LiLaS2 (lithium lanthanum sulfide) (R-3m, #166) by G0W0 with spin-orbit coupling -> calculated energy gap 3.34 eV
Cs2P3 (cesium phosphide) (Fmmm, #69) by r²SCAN+rVV10 -> calculated energy gap 1.01 eV
Ag2Nb4O11 (silver niobium oxide) (Cc, #9) by r2SCAN -> calculated energy gap 2.53 eV; vs lab value: Ag2Nb4O11 (R3c): band gap 3.1 eV
Li6CaCd2O6 (R-3) by HSE06 -> calculated energy gap 4.22 eV
LiSc3O4 (lithium scandium oxide) (Pm-3m, #221) by PBEsol -> calculated energy gap 0.00 eV
Ca2PbI6 (calcium lead iodide) (R-3m, #166) by HSE06 -> calculated energy gap 3.33 eV
Mg2SnO4 (magnesium tin oxide) (Cmmm, #65) by HSE06 -> calculated energy gap 4.78 eV
Rb2BaO2 (rubidium barium oxide) (P-3m1, #164) by HSE06 -> calculated energy gap 2.41 eV
Tl2MoO4 (thallium molybdenum oxide) (C2, #5) by DD-r²SCANH with spin-orbit coupling -> calculated energy gap 4.78 eV
La4Ti3O12 (R-3) by DD-RSH-CAM with spin-orbit coupling -> calculated energy gap 5.47 eV; vs lab value: optical gap 3.9 eV (at an unstated temperature, from a diffuse-reflectance Tauc plot, on a powder)
hexagonal Mg3BN3 by r²SCAN+rVV10 -> calculated energy gap 1.77 eV
CdSbSe (R-3m, #166) by r²SCAN+rVV10 -> calculated energy gap 0.09 eV
RhAsSe (P2_13, #198) by r²SCAN+rVV10 -> calculated energy gap 1.11 eV
Li11Si6As5Te22 (C2, #5) by HSE06 -> calculated energy gap 1.56 eV
AlTaO4 (aluminum tantalum oxide) (Pbcn, #60) by HSE06 -> calculated energy gap 5.01 eV
Mo3WTe6Se2 (P-6m2, #187) by HSE06 -> calculated energy gap 0.76 eV
Sr2CdAs2 (strontium cadmium arsenide) (Cmc2_1, #36) by HSE06 -> calculated energy gap 1.19 eV
Li2NaSF (P4/mmm, #123) by HSE06+D3 -> calculated energy gap 4.88 eV
SbS2 (C2/m, #12) by DD-RSH-CAM with spin-orbit coupling -> calculated energy gap 1.91 eV
K2PtH6 (potassium platinum hydride) (Fm-3m, #225) by r²SCANh -> calculated energy gap 5.00 eV
fluorite-type CoF2 by HSE06 -> calculated energy gap 5.64 eV
As2SO6 (C2, #5) by HSE06 -> calculated energy gap 5.37 eV
Cs2HF2Br (C2/m, #12) by HSE06 -> calculated energy gap 5.79 eV
Tl2Po2O5 (I-4m2, #119) by HSE06 -> calculated energy gap 1.00 eV
KLaBi2O6 (potassium lanthanum bismuth oxide) (R3, #146) by HSE06 -> calculated energy gap 1.16 eV
SnCdAsP (I2_12_12_1, #24) by G0W0 with spin-orbit coupling -> calculated energy gap 0.63 eV
K2O2 (potassium oxide) (Immm, #71) by HSE06 -> calculated energy gap 3.98 eV
Sm3LiSiS7 (P6_3, #173) by HSE06 (remark: 4f levels left out) -> calculated energy gap 2.82 eV
LiAgNb2O6 (lithium silver niobium oxide) (R-3, #148) by HSE06 -> calculated energy gap 4.16 eV
SrMgH4 (strontium magnesium hydride) (Cmc2_1, #36) by G0W0 with spin-orbit coupling -> calculated energy gap 4.91 eV
TlFeSe2 (thallium iron selenide) (C2/m, #12) by HSE06 -> calculated energy gap 1.81 eV; vs lab value: band gap 0.68 eV (electrical conductivity vs temperature)
ordered Na0.5Li2.5As (P4/nmm, #129) by r2SCAN -> calculated energy gap 1.34 eV